Computed values

formula & symmetry & system & method & result & experiment \\
\hline
F8 Na2 U1 & No. 139 & +3.6% biaxial strain in the (001) plane & TASK & calculated minimum direct band gap 3.783 eV & - \\
O9 P2 Ti2 & No. 14 & -0.8% uniaxial strain along [010] & HSE06 hybrid DFT & calculated minimum direct band gap 4.835 eV & - \\
Ag1 Cu1 Ga1 In1 Se4 & No. 82 & +3% biaxial strain in the (100) plane & r2SCAN0 & calculated minimum direct band gap 1.815 eV & - \\
delafossite AgInO$_2$ & - & - & ωB97X & calculated minimum direct band gap 7.397 eV & smallest direct gap 3.0 eV (3-layer polytype, powder, diffuse reflectance) \\
Cs2Hg2Se3 & C2/m & - & HSE06 hybrid DFT & calculated minimum direct band gap 1.116 eV & - \\
S2 Se4 W3 & No. 156 & +0.5% uniaxial strain along [11-20] & sX-LDA & calculated minimum direct band gap 1.041 eV & - \\
Pb7SnS6Se2 & P2/m & - & HSE06 hybrid DFT & calculated minimum direct band gap 0.543 eV & - \\
beta-cristobalite-type GeO$_2$ & No. 122 & - & HSE06 hybrid DFT & calculated minimum direct band gap 5.991 eV; Voigt–Reuss–Hill shear modulus 20.46 GPa; E$_{VRH}$ 49.63 GPa; elastic modulus C$_{11}$ 65.96 GPa; elastic modulus C$_{12}$ -8.59 GPa; elastic modulus C$_{13}$ 23.61 GPa & GeO2 (amorphous, vitreous): shear modulus 18.1 GPa (298 K), Young's modulus 43.3 GPa (298 K); GeO2 (rutile, P42/mnm): optical gap 5.35 eV (direct-allowed transition) \\
Cl5 Ga1 Na4 & No. 12 & - & HSE06 hybrid DFT & calculated minimum direct band gap 4.901 eV & - \\
Al1 La1 Se2 & No. 8 & - & AM05 & calculated minimum direct band gap 0.489 eV & - \\
Cd2Nb2O7 & C2/m & - & RS-DDH & calculated minimum direct band gap 5.544 eV & - \\
wolframite-type InVO$_4$ & No. 13 & - & AM05 & calculated minimum direct band gap 1.663 eV & - \\